Computed values

At the CAM-B3LYP level, Bi2O4Sr in R-3m, rhombohedral (under uniaxial strain of +1.5% in the [11-20] direction) shows a calculated direct gap E_g,dir of 6.406 eV.
According to HSE06, zircon LuO4V (under uniaxial strain of -1.2% in the [001] direction) has a calculated direct gap E_g,dir of 4.522 eV. Experimentally, unstrained LuO4V (I41/amd) has a band gap of 3.76 eV (optical absorption).